Comparing methods with experiment: volume

Ce4Se3O4 (Amm2)
- lab: 20.32 Å³/atom (293 K, diffraction)
- calculated, MACE-MPA-0 (machine-learned potential): 19.35 Å³/atom
- calculated, GGA-PBEsol: 18.33 Å³/atom

YbV4O8 (P21/c)
- lab: 10.66 Å³/atom (200 K, diffraction)
- calculated, r²SCAN+U: 10.82 Å³/atom
- calculated, r²SCAN: 10.67 Å³/atom

Nd3Ni13B2 (P6/mmm)
- lab: 13.14 Å³/atom (diffraction)
- calculated, LDA: 12.36 Å³/atom
- calculated, r²SCAN: 13 Å³/atom
- calculated, GGA-PBEsol: 12.77 Å³/atom

Li2PdP2O7 (Imma)
- lab: 11.42 Å³/atom (diffraction)
- calculated, r²SCAN: 12.45 Å³/atom
- calculated, HSE06: 12.78 Å³/atom
- calculated, GGA-PBE: 13.04 Å³/atom

CdC6O4N2H2 (P21/c)
- lab: 11.26 Å³/atom (292 K, diffraction)
- lab: 11.25 Å³/atom (298 K, diffraction)
- calculated, r²SCAN+rVV10: 10.69 Å³/atom

B2 HfRu (Pm-3m)
- lab: 16.77 Å³/atom (diffraction)
- lab: 16.90 Å³/atom (diffraction)
- calculated, GGA-PBEsol: 16.44 Å³/atom
- calculated, HSE06: 16.67 Å³/atom
- calculated, GGA-PBE: 17.09 Å³/atom

TbPo (Fm-3m)
- lab: 30.58 Å³/atom (diffraction)
- calculated, r²SCAN: 31.73 Å³/atom
- calculated, r²SCAN+rVV10: 31.21 Å³/atom
- calculated, GGA-PBEsol: 31.71 Å³/atom

Nb7P4 (C2/m)
- lab: 15.65 Å³/atom (diffraction)
- calculated, r²SCAN: 15.78 Å³/atom